Computed values

Task: estimate the PBEsol result for antiperovskite Ca3OPb (Pm-3m) (+2% uniaxial strain along [110], other dimensions held) (remark: without LO-TO splitting).
Answer: highest Γ-point phonon frequency 284 cm-1

Q: What does SCAN give for InSc3O6 (Cm) (remark: doubtful: it includes the strain energy of another functional's geometry)?
A: The E_f is -3.25 eV/atom.

Task: estimate the r2SCAN result for Nb4AsP3 (C2) (+3% shear strain between [001] and [010]).
Answer: E_strain 4.778 meV/atom and shear component of the stress tensor 3.180 GPa

Task: estimate the PW91 result for trigonal GaIn2N3 (P-3m1) (remark: doubtful: the gap is so narrow that the bands may be crossed or inverted).
Answer: calculated band-gap energy 0.03 eV

Q: What does PBE+D3(BJ) give for rhombohedral BiSbSe3 (R3m) (remark: without LO-TO splitting)?
A: The highest Γ-point phonon frequency is 194 cm-1.

Task: estimate the PBE result for Ba2TiPbO6 (P4/mmm) (remark: doubtful: it includes the strain energy of another functional's geometry).
Answer: E_f -2.33 eV/atom

Task: estimate the PBE+D3(BJ) result for monoclinic Mo4S4SeTe3 (Cm) (-1.6% biaxial strain in the (100) plane).
Answer: d_max from Te to its first coordination shell 2.711 angstrom and strain perpendicular to the (100) plane 0.697 %

Q: What does MACE-MPA-0 (machine-learned potential) give for rhombohedral Al3GaIn3P7 (R3m) (remark: without LO-TO splitting)?
A: The highest Γ-point phonon frequency is 428 cm-1.

Q: What does PBEsol give for Ge7Sn (P3m1)?
A: The volume is 24.3 Å³ per atom.

Task: estimate the GW (G₀W₀@PBE) result for HfZrO4 (P-4m2) (+3.6% biaxial strain in the (001) plane).
Answer: calculated lowest direct bandgap 5.126 eV

Q: What does PBE give for a sheet of Sn4STe7?
A: The E_vac − E_F is 5.02 eV.

Q: What does PBE give for monoclinic O10P4SbTa (Pc) (-1.5% biaxial strain in the (010) plane)?
A: The unit-cell parameter a is 7.756 angstrom, the unit cell dimension b is 10.25 angstrom, the unit-cell edge length c is 6.666 angstrom, the theoretical density is 4.008 g/cm³, the average nearest-neighbor distance is 1.677 angstrom and the distance from oxygen to the closest atom in its first coordination shell is 1.590 angstrom.

Q: What does LDA give for PbGeO2 (Cm) (remark: doubtful)?
A: The harmonic mean of the directional hole effective masses is 0.536 mₑ.

Q: What does PBE give for orthorhombic HfNbS8Zr2 (C222)?
A: The E_f is -1.27 eV/atom.

Q: What does PBEsol give for Cd2SSe (P3m1)?
A: The volume is 26.5 Å³ per atom.

Q: What does optB88-vdW give for tetragonal Ba2HgMgO4 (P4/mmm) (remark: doubtful: it includes the strain energy of another functional's geometry)?
A: The E_f is -2.50 eV/atom.

Q: What does r2SCAN give for spinel CdCr2Se4?
A: The G_H is 27.87 GPa, the Young's modulus E in the Hill approximation is 74.24 GPa, the elastic modulus C11 is 98.14 GPa, the elastic modulus C12 is 61.31 GPa, the elastic modulus C44 is 36.79 GPa and the largest local spin magnetic moment μ_spin is 3.167 μB.

Q: What does PBEsol give for tetragonal B2Be3O6 (P4_2/mnm) (-2% uniaxial strain along [100])?
A: The unit-cell edge length c is 8.085 angstrom, the theoretical density is 3.183 g/cm³, the average nearest-neighbor distance is 1.531 angstrom, the distance from oxygen to the closest atom in its first coordination shell is 1.455 angstrom, the d_max from O to its first coordination shell is 1.475 angstrom and the average lateral strain is 0.657 %.

Q: What does r2SCAN give for orthorhombic B4Co2Mo (Immm) (-3% uniaxial strain along [001])?
A: The volume is 8.0 Å³ per atom.
When unstrained B4Co2Mo (Immm) is measured, the volume is 8.34 Å³/atom (diffraction).

Task: estimate the PET-OMAD-S (machine-learned potential) result for Ga2Al2Sb3As (R3m).
Answer: lowest ω_opt(Γ) (< 0 if imaginary) 38.77 cm-1

Task: estimate the optB88-vdW result for BaAl2 (Fd-3m).
Answer: volume 26.4 Å³ per atom

Q: What does PBE give for monoclinic ordered TiGe0.5Si1.5 (C2)?
A: The unit-cell parameter a is 4.872 angstrom, the unit cell dimension b is 8.375 angstrom, the unit-cell edge length c is 4.957 angstrom, the theoretical density is 4.759 g/cm³, the average nearest-neighbor distance is 2.570 angstrom and the interaxial angle β in the conventional cell is 119.4 °.

Task: estimate the r2SCAN result for CsCl-type AlCo (+1% biaxial strain in the (001) plane).
Answer: density of states N(E) averaged over approximately E_F ± 0.2 eV 0.375 states/eV per atom, mean Fermi speed 3.187 10⁵ m/s, E_strain 2.610 meV/atom and mean biaxial stress (tension positive) 3.757 GPa

Task: estimate the LDA result for monoclinic GeO8TiZr2 (Cm) (at 5 GPa).
Answer: calculated lowest direct bandgap 3.553 eV

Q: What does PBE give for cubic CuLi (Pm-3m) (remark: doubtful)?
A: The mean Fermi speed is 9.165 10⁵ m/s.

Task: estimate the PBE result for cubic AlLaO3 (+3% biaxial strain in the (111) plane).
Answer: lowest ω_opt(Γ) (< 0 if imaginary) 71.33 cm-1

Q: What does LDA give for rhombohedral MoSe6TaV2 (R3) (remark: doubtful)?
A: The magnetization M is 0.22 Bohr magnetons per atom.

Q: What does PBEsol give for trigonal ordered W0.5Mo0.5N (P-3m1)?
A: The theoretical density is 12.91 g/cm³, the average nearest-neighbor distance is 2.148 angstrom, the unit-cell parameter a is 2.833 angstrom and the unit-cell edge length c is 22.79 angstrom.

Q: What does r2SCAN give for a 2D form of PtS2Se2Zr (+1.5% biaxial strain in its plane) (remark: without LO-TO splitting)?
A: The highest Γ-point phonon frequency is 362 cm-1.

Task: estimate the SCAN result for PtCoB2 (P21/m) (remark: doubtful: it includes the strain energy of another functional's geometry).
Answer: E_f -0.09 eV/atom

Q: What does PBE give for inverse Heusler CoMn2Si (F-43m)?
A: The E_f is -0.37 eV/atom.

Q: What does LDA (VWN) give for a 2D form of SSe3SnTi (+3% uniaxial strain along a shortest lattice vector)?
A: The density of states N(E) averaged over approximately E_F ± 0.2 eV is 0.274 states/eV per atom.